PET-OMat-S (machine-learned potential) gives VTi₃Si₄ [Pmmm, #47] a lowest optical phonon at the zone centre (negative if imaginary) of -49.89 cm⁻¹. HSE06@PBE gives ilmenite NaBiO3 [R-3] (+5.4% shear strain between [11-20] and [1-100]) a calculated band gap of 2.54 eV. When unstrained NaBiO3 (R-3) is measured, the optical gap is 2.6 eV (at an unstated temperature). PET-OMAD-S (machine-learned potential) gives RhGe [Pnma] (+1.6% uniaxial strain along [100]) a volume of 14.8 Å³ per atom. Experimentally, unstrained RhGe (Pnma) has a volume of 15.01 Å³/atom (diffraction). DFT (PBEsol) gives MoIrCoNi [Pmmm, #47] a volume of 12.4 Å³ per atom. MACE-MPA-0 (machine-learned potential) gives NbMoN₂ [P6̄m2, #187] (external pressure of 10 GPa) a lowest optical phonon at the zone centre (negative if imaginary) of 184.2 cm⁻¹. PBE+D3(BJ) predicts that WMoSe₄ [P6̄m2, #187] ((0001) biaxial strain, ε = +1.2%) has a volume of 20.2 Å³ per atom. hybrid DFT (HSE06) gives Sc3Ga2AlN6 [P3m1] (+1.5% biaxial strain in the (0001) plane) a calculated band gap of 3.59 eV. PET-MAD-S 1.6 (machine-learned potential) predicts that half-Heusler TiPtGe [F4̄3m, #216] (remark: without LO-TO splitting) has a highest zone-center phonon frequency of 249 cm⁻¹. rev-vdW-DF2 predicts that MgZn₂Sn₃O₆ [P4mm, #99] has a volume of 17.4 Å³ per atom. DFT (PBEsol) gives Li₄AlTaO₆ [Amm2, #38] (+3% (100) biaxial strain, out-of-plane dimension fixed) a hole mass (harmonic mean over directions) of 2.148 m_e and a mean in-plane stress, positive in tension of 4.140 GPa. PW91 gives Hf₂ZrNbO₈ [Amm2, #38] (remark: doubtful) a density of states within about 0.4 eV of the Fermi level of 0.305 states/eV per atom. DFT (r2SCAN) gives YRu₂ [P6₃/mmc, #194] a formation energy of -0.34 eV per atom. hybrid DFT (HSE06) gives SiGe [R3̄m, #166] a calculated smallest direct gap of 1.625 eV. PBE0 gives lithium manganese orthosilicate [Fmm2, #42] ((100) biaxial strain, ε = +1%) a largest spin moment on one atom of 4.503 μB. DFT (PBEsol) gives NiSi2 [Fm-3m] (+2% biaxial strain in the (001) plane, other dimensions held) a density of states within about 0.2 eV of the Fermi level of 0.309 states/eV per atom, a mean Fermi velocity of 6.819 10⁵ m/s, an energy relative to the unstrained cell of 10.29 meV/atom and a mean in-plane stress, positive in tension of 6.272 GPa. HSE06@PBE predicts that a freestanding sheet of thallium gallium ditelluride (+1.5% in-plane uniaxial strain perpendicular to the shortest lattice vector) (remark: doubtful) has an ionization potential of 5.06 eV.